DFT results

monoclinic Rb2O6BrCl (space group Cm, #8)
functional: GGA-PBE
orientationally averaged effective hole mass (harmonic average): 2.362 m_0

IrCuGa6 (space group P-6m2), at 4 GPa
functional: GGA-PBEsol
density of states within about 0.2 eV of the Fermi energy: 0.385 states/eV per atom

33R-SiC (space group R3m, #160), +1.5% uniaxial deformation along [11-20]
functional: r²SCAN
computed lowest direct band-gap energy E_dir: 3.519 eV
expt.: unstrained SiC (3C, F-43m): smallest direct gap = 6.0 eV (298 K)

monoclinic ZrO2 (space group P21/c), +1% uniaxial strain along [001]
functional: SevenNet-0 (machine-learned potential)
volume per atom: 12.3 Å3/atom
expt.: unstrained ZrO2 (P21/c): volume = 11.88 Å³/atom (diffraction)